| crystal | symmetry | system | lab value | functional | remark | result |
|---|---|---|---|---|---|---|
| Ba2SrLu4O9 | R3 | - | - | r²SCAN | - | static permittivity 22.0 |
| Sc2HfCu | P4/mmm, no. 123 | -0.5% uniaxial strain parallel to [001] | - | HSE12s+SOC | - | calculated band gap 0.00 eV |
| LiClF2 | C2/m | - | - | HSE06 | - | calculated band gap 3.72 eV |
| SrMgBeN2 | I4mm, no. 107 | - | - | GGA-PBEsol | - | energy of formation -0.67 eV per atom |
| 1T-stannic selenide | - | +2% uniaxial strain parallel to [0001] | - | r²SCAN+D3(BJ) | without LO-TO splitting | top optical phonon 252 cm⁻¹ |
| Bi4O7 | P-1 | -1.5% biaxial strain in the (100) plane | unstrained Bi4O7 (P-1): band gap 1.89 eV (optical gap quoted from earlier work) | r²SCAN | - | calculated smallest direct gap 1.620 eV |
| RbBeP | P6_3/mmc, no. 194 | - | - | LMBJ | - | hole mass (harmonic mean over directions) 0.514 m_e |
| Zr2GeN | P6_3/mmc, no. 194 | - | - | r²SCAN | - | resistivity from phonons at 300 K (in the basal plane) 20.19 μΩ cm; resistivity from phonons at 300 K (along c) 45.48 μΩ cm; electron-phonon coupling constant λ 0.665; electrons' mean free path at 300 K 4.789 nm |
| AlGa3S6 | P1 | - | - | r²SCAN | - | volume 22.0 Å³ per atom |
| CdZnSe2 | Pmn2_1, no. 31 | - | - | r²SCAN | - | volume 25.6 Å³ per atom |
| YGeTe | P4/nmm, no. 129 | - | - | PET-MAD-S 1.6 (machine-learned potential) | - | lowest optical phonon at the zone centre (negative if imaginary) 60.75 cm⁻¹ |
| ZrTiGe2Te2 | P4mm | - | - | PBEsol+DMFT | - | largest lasting moment of a d shell in the paramagnet 0.113 μB; largest instantaneous moment of a d shell 1.618 μB; mass enhancement of the quasiparticles 1.084 |
| MgAuCuSn | F-43m, no. 216 | - | - | HSE03 | - | calculated band gap 0.00 eV |
| Sc2C | P-3m1 | - | - | HSE06 | without LO-TO splitting | top optical phonon 474 cm⁻¹ |
| Sr2ThLi2S5 | C2/m, no. 12 | - | - | r²SCAN | - | mean electron mass 0.61 electron masses |
| Lu4NbV3Si4 | I-42m, no. 121 | - | - | AM05 | - | net moment 0.00 μB per atom |
| FeCoNi2 | P4/mmm, no. 123 | - | - | r²SCAN | - | volume 10.9 Å³ per atom |
| Cd3Al2O6 | I4/mmm, no. 139 | P = 6 GPa | - | PET-MAD-S 1.6 (machine-learned potential) | - | volume 10.9 Å³ per atom |
| InB3P3Sb | R3m, no. 160 | - | - | vdW-DF-cx | - | density of states within about 0.2 eV of the Fermi level 0.147 states/eV per atom |
| TaMoSi3C5 | R3m, no. 160 | - | - | SG4 | - | volume 11.5 Å³ per atom |
| Ta2Sn | I4/mmm, no. 139 | - | - | r²SCAN | without LO-TO splitting | top optical phonon 197 cm⁻¹ |
| CdI2-type germanium(II) iodide | - | -0.75% isotropic strain within the (0001) plane | unstrained GeI2 (P-3m1): band gap 2.59 eV (optical measurement) | r²SCAN+rVV10 | - | calculated band gap 2.20 eV |
| Cd3ZnSe4 | R3m, no. 160 | - | - | r²SCAN+SOC | doubtful: it includes the strain energy of another functional's geometry | energy of formation -0.76 eV per atom |
| stannite-type CuMn2InSe4 | I-42m | -0.75% biaxial strain in the (001) plane | - | PBEsol+DMFT | - | calculated band gap 1.08 eV |